Computed values

PET-OMat-S (machine-learned potential) predicts that Pd2Si3 [P63/mmc] has an E_form of -0.3 eV per atom.

DFT-r2SCAN predicts that ordered BaMgSe₀.₅S₁.₅ [Pmm2, No. 25] (+1% axial strain in the [001] direction) has an average volume per atom of 26 A^3/atom.

DD-RSH-CAM predicts that VCu₃Se₃Te [R3m, No. 160] (constrained to the Cu₃NbSe₃Te lattice) has a theoretical electronic band gap of 1.8 eV.

DFT (LDA) predicts that Au₂B [P6₃/mmc, No. 194] has a theoretical electronic band gap of 0.0 eV.

When unstrained PbS0.5Se0.5 (alloy, Fm-3m) is measured, the band gap is 0.33 eV (300 K). DFT-HSE06 predicts that ordered PbS₀.₅Se₀.₅ [C2/m, No. 12] ((001)-plane biaxial strain: -2%) has a theoretical minimum direct band gap of 0.716 eV.

DFT-HSE06 predicts that Ir₃Ru₂NiSc₆ [C2/m, No. 12] (+3% axial strain in the [010] direction) has an average volume per atom of 16 A^3/atom.

DFT-r2SCAN gives ordered Ba₀.₅Sr₀.₅Te [R3m, No. 160] an average volume per atom of 41 A^3/atom.

DFT-r2SCAN predicts that LiNi3 [Pm-3m] has a net magnetic moment μ of 0.4 μB/atom.

MACE-MPA-0 (machine-learned potential) predicts that Ag2MgSiS3Se [Cm] (remark: without LO-TO splitting) has a highest phonon wavenumber at q = 0 (without LO–TO splitting) of 456 cm⁻¹.

DFT-HSE06 gives SnPdMg₄ [I422, No. 97] (constrained to the Mg₄PdAl lattice) (remark: without LO-TO splitting) a highest phonon wavenumber at q = 0 (without LO–TO splitting) of 288 cm⁻¹.

r²SCAN+SOC gives ZnCoHf [Cmcm, No. 63] a theoretical electronic band gap of 0.0 eV.

PET-OMat-S (machine-learned potential) predicts that Sc6As2PSe3 [C2/m] (+2.4% uniaxial strain along [100]) has a lowest zone-centre optic mode frequency (negative when imaginary) of 91.78 cm⁻¹.

PET-MAD-S 1.6 (machine-learned potential) predicts that GaAl4PAs4 [Imm2] has a bulk modulus of 69 GPa.

DFT-HSE06 gives Al₂GaAs₃ [C222, No. 21] (constrained to the GaAl₂P₃ lattice) a theoretical minimum direct band gap of 1.912 eV.

DFT-PBEsol gives Nb₂CuO₆ [P1̄, No. 2] (remark: not the ground state) a Hill-averaged shear modulus GH of 50.02 GPa, a Hill Young's modulus EH of 129.6 GPa, an ω_max(Γ) of the simulation cell of 845.3 cm⁻¹, a largest local spin magnetic moment μ_spin of 0.606 μB, a ν (Hill average) of 0.296 and a polycrystalline longitudinal sound velocity of 5.782 km/s.

AM05 predicts that ordered In₀.₅Ga₀.₅Se [R3m, No. 160] (constrained to the InAlSe₂ lattice) has a density of states within about 0.2 eV of the Fermi energy of 0.167 states/eV per atom and a mean Fermi velocity ⟨vF⟩ of 5.283 10⁵ m/s.

M11 predicts that ordered Ge₀.₅Si₀.₅C [P6̄m2, No. 187] (-1% axial strain in the [112̄0] direction) has a theoretical electronic band gap of 6.5 eV.

HSEsol+SOC gives Cu₃AsTe₂Se₂ [C2, No. 5] an average volume per atom of 23 A^3/atom.

MACE-MPA-0 (machine-learned potential) gives HfCu₂As₂ [P3̄m1, No. 164] a bulk modulus of 105 GPa.

DFT (LDA) gives CGe2Si7 [R3m] (remark: doubtful: it includes the strain energy of another functional's geometry) an E_form of 0.2 eV per atom.

DFT (LDA) predicts that LaYMo2N6 [Pm] (-1.2% uniaxial strain along [001]) has a theoretical minimum direct band gap of 1.265 eV.

DFT-r2SCAN gives TlCaSbBr₂Cl₄ [C2, No. 5] a density of 3.611 g cm⁻³, a nearest-neighbor distance averaged over all atoms of 2.769 Å, a cell length a of 7.209 Å, a unit-cell edge length b of 12.27 Å, a lattice constant c of 6.950 Å and a ∠(a, c) of the conventional cell of 92.06 degrees.

PET-OMat-S (machine-learned potential) predicts that LiScAuGa [F-43m] (remark: without LO-TO splitting) has a highest phonon wavenumber at q = 0 (without LO–TO splitting) of 347 cm⁻¹.

DFT-r2SCAN predicts that InCaI₃ [Cmcm, No. 63] has an average volume per atom of 40 A^3/atom.

PET-MAD-S 1.6+D3(BJ) (machine-learned potential) gives Cu₂Cd₂Ca₃As₄ [P3̄m1, No. 164] ((112̄0)-plane biaxial strain: -1.5%) (remark: without LO-TO splitting) a highest phonon wavenumber at q = 0 (without LO–TO splitting) of 242 cm⁻¹.

DFT-HSE06 predicts that SnZnCa [P6₃mc, No. 186] (at 1 GPa) (remark: without LO-TO splitting) has a highest phonon wavenumber at q = 0 (without LO–TO splitting) of 229 cm⁻¹.

DFT (LDA) gives Tl₂AsPF₈ [C2, No. 5] (remark: doubtful) a reciprocal of the direction-averaged inverse hole effective mass of 5.028 m_e.

OFR2 predicts that RhAu2Zn4 [I4/mmm] has an E_form of -0.3 eV per atom.

DFT-HSE06 gives In6PSb5 [Pmm2] (remark: doubtful: it includes the strain energy of another functional's geometry) an E_form of -0.2 eV per atom.

MACE-MPA-0 (machine-learned potential) gives ordered CaSn₀.₅Ge₀.₅Se₂ [P2/m, No. 10] a lowest zone-centre optic mode frequency (negative when imaginary) of -48.73 cm⁻¹.

MS2 gives TaKF₆ [Fm3̄m, No. 225] (remark: doubtful) an effective mass of electrons of 8.10 m_e.

SevenNet-l3i5 (machine-learned potential) gives ordered SnS₀.₂Se₀.₆Te₀.₂ [R3m, No. 160] a bulk modulus of 35 GPa.